Computed values

DFT (LDA) predicts that tetragonal K2PbTa2O7 (I4/mmm, tetragonal) has a Debye temperature derived from elastic moduli of 394.5 K.
r²SCAN+rVV10 predicts that tetragonal Zr2Co2Ag (P4/mbm, tetragonal) has an E_f of -0.13 eV/atom.
GFN1-xTB (tight binding) predicts that rhombohedral ordered In0.4Al0.6P (R3m, rhombohedral) (under biaxial strain of +2% in the (0001) plane, other dimensions fixed) has a strain energy E_s of 8.762 meV/atom and a mean in-plane stress σ_∥ (positive = tensile) of 2.888 GPa.
DFT-r2SCAN gives monoclinic La8Y2Sb2SeS3 (C2/m, monoclinic) an avg. NN distance at the Y site (6 neighbors) of 3.466 Å.
DFT-r2SCAN gives Fe3Cd (Pm-3n) a unit-cell parameter a of 4.827 Å, a mass density of 8.264 g/cm^3 and an average nearest-neighbor distance of 2.485 Å.
PET-OMAD-S (machine-learned potential) gives Cu7Cd (Fm-3m) (remark: without LO-TO splitting) a highest phonon wavenumber at q = 0 (without LO–TO splitting) of 262 cm⁻¹.
CHGNet 0.3.0 (machine-learned potential) gives orthorhombic ScRh4In3 (Pmmm, orthorhombic) an atomic volume of 17.1 Å^3/atom.
PET-OMat-S (machine-learned potential) predicts that hexagonal Ti2Sn (P6_3/mmc, hexagonal) (ε_biax = -2.4% in the (10-10) plane) has an atomic volume of 17.9 Å^3/atom. Experiment gives unstrained Ti2Sn (P63/mmc) a volume of 17.81 Å³/atom (diffraction).
r²SCAN+D3(BJ) gives orthorhombic C8H10 (Pbca, orthorhombic) (under biaxial strain of -4.5% in the (100) plane, other dimensions fixed) (remark: without LO-TO splitting) a highest phonon wavenumber at q = 0 (without LO–TO splitting) of 3426 cm⁻¹.
DFT-PBEsol gives tetragonal BaTiO3 (P4mm, tetragonal) an E_f of -3.23 eV/atom. In experiments on it, the formation enthalpy is -1660 kJ/mol (298 K, Barin's thermochemical tables).
GFN1-xTB (tight binding) gives trigonal W2Mo2SSe7 (P3m1, trigonal) (under biaxial strain of +1.5% in the (0001) plane, other dimensions fixed) (remark: doubtful: it relaxed to a cell whose proportions differ from the given one's by over 8%) a direction-averaged hole mass m_h (harmonic mean) of 0.838 m_e, a strain energy E_s of 4.757 meV/atom and a mean in-plane stress σ_∥ (positive = tensile) of 2.600 GPa.
DFT-PBEsol gives Sc4In3N7 (I4/mmm) (+1% biaxial strain in the (001) plane) an atomic volume of 12.0 Å^3/atom.
DFT-r2SCAN predicts that rhombohedral RbNiF6 (R-3m, rhombohedral) has a mass density of 3.697 g/cm^3, an average nearest-neighbor distance of 1.900 Å, a unit-cell parameter a of 7.398 Å, a unit-cell edge length c of 7.340 Å and an avg. NN distance at the Ni site (6 neighbors) of 1.764 Å.
PET-OMat-S (machine-learned potential) gives orthorhombic SrNiGe2 (Cmcm, orthorhombic) (ε_biax = +1.2% in the (010) plane) an atomic volume of 20.5 Å^3/atom.
DFT-PBEsol predicts that tetragonal LaCo6As2 (P4/mmm, tetragonal) has a mass density of 8.463 g/cm^3, an average nearest-neighbor distance of 2.430 Å, a unit-cell parameter a of 3.835 Å, a unit-cell edge length c of 8.569 Å and an avg. NN distance at the La site (8 neighbors) of 3.107 Å.
LAK gives monoclinic H4NiO2F2 (C2/m, monoclinic) a photon energy at which the absorption coefficient reaches 10 μm⁻¹ of 6.812 eV, a reflectivity at 589 nm of 4.602 %, an index of refraction n for 589 nm light of 1.546, an extinction coefficient κ (λ = 589 nm) of 0.000, an index of refraction n for 193 nm light of 1.765 and an extinction coefficient κ (λ = 193 nm) of 0.051.
DFT-PBEsol gives monoclinic BaCaIr2O8 (C2, monoclinic) an E_f of -1.49 eV/atom.
PBEsol+D3(BJ) gives trigonal Ga6Te2Se3S (P3m1, trigonal) a calculated band gap E_g of 0.37 eV.
DFT-HSE06 gives orthorhombic Ba2SrCdTe4 (Imma, orthorhombic) (Imma ordering, 62% unlike pairs) a calculated band gap E_g of 1.58 eV.
DFT-r2SCAN predicts that Ca2CrP3 (P-1) (-3% biaxial strain in the (001) plane, other dimensions held) has an average nearest-neighbor distance of 2.396 Å, a min. Cr–1NN distance of 2.174 Å and a first-shell Cr bond distance (max.) of 2.211 Å.
DFT-r2SCAN predicts that monoclinic CaTeO3 (P2_1/c, monoclinic) has an E_f of -2.14 eV/atom. In experiments on CaTeO3 (phase not stated), the formation enthalpy is -1123 kJ/mol.
DFT-r2SCAN gives FeCo4In5 (P4/mmm) a mass density of 9.294 g/cm^3, an average nearest-neighbor distance of 2.700 Å, a unit-cell parameter a of 3.105 Å, a unit-cell edge length c of 16.04 Å and an avg. NN distance at the In site (8 neighbors) of 2.720 Å.
DFT-HSE06 gives rhombohedral SnZnSi2O6 (R3, rhombohedral) a calculated E_g^dir of 4.147 eV and a median optical transition energy E_med of 10.02 eV.
GW (G0W0@PBEsol) gives tetragonal Sr2OTe (P4/nmm, tetragonal) a photon energy at which the absorption coefficient reaches 10 μm⁻¹ of 4.221 eV, a reflectivity at 589 nm of 14.24 %, an index of refraction n for 589 nm light of 2.212, an extinction coefficient κ (λ = 589 nm) of 0.000, an index of refraction n for 193 nm light of 2.457 and an extinction coefficient κ (λ = 193 nm) of 1.386.
PET-OMat-S (machine-learned potential) predicts that trigonal InAl2NAs2 (P3m1, trigonal) (remark: without LO-TO splitting) has a highest phonon wavenumber at q = 0 (without LO–TO splitting) of 672 cm⁻¹.
PET-OMat-S (machine-learned potential) predicts that MoMg6 (Fm-3m) (remark: without LO-TO splitting) has a highest phonon wavenumber at q = 0 (without LO–TO splitting) of 354 cm⁻¹.
DFT-PBEsol gives tetragonal Mg3Lu4Al (P4/mmm, tetragonal) (ε_biax = +1.2% in the (001) plane) a density of states within about 0.2 eV of the Fermi energy of 0.838 states/eV per atom, a strain energy E_s of 0.812 meV/atom and a mean in-plane stress σ_∥ (positive = tensile) of 0.578 GPa.
DFT-HSE06 gives orthorhombic SrAl2O4 (Ama2, orthorhombic) a calculated E_g^dir of 5.566 eV. When SrAl2O4 (P21) is measured, the optical gap is 6.5 eV (onset of fundamental absorption in VUV spectra).
SCAN predicts that tetragonal NbPt (P4/nmm, tetragonal) (same cell size and shape as NbCu) has a density of states within about 0.2 eV of the Fermi energy of 0.609 states/eV per atom.
PET-MAD-S 1.6 (machine-learned potential) predicts that orthorhombic Bi2Se3 (Pnma) (+2.25% shear strain between [010] and [001]) has a strain energy E_s of 0.858 meV/atom and a shearing stress of 0.399 GPa.
AM05 gives monoclinic K4Au4SnSi (C2, monoclinic) a calculated band gap E_g of 0.00 eV.
MACE-MPA-0 (machine-learned potential) gives monoclinic W4Ir3RhCo2 (C2, monoclinic) an atomic volume of 14.3 Å^3/atom.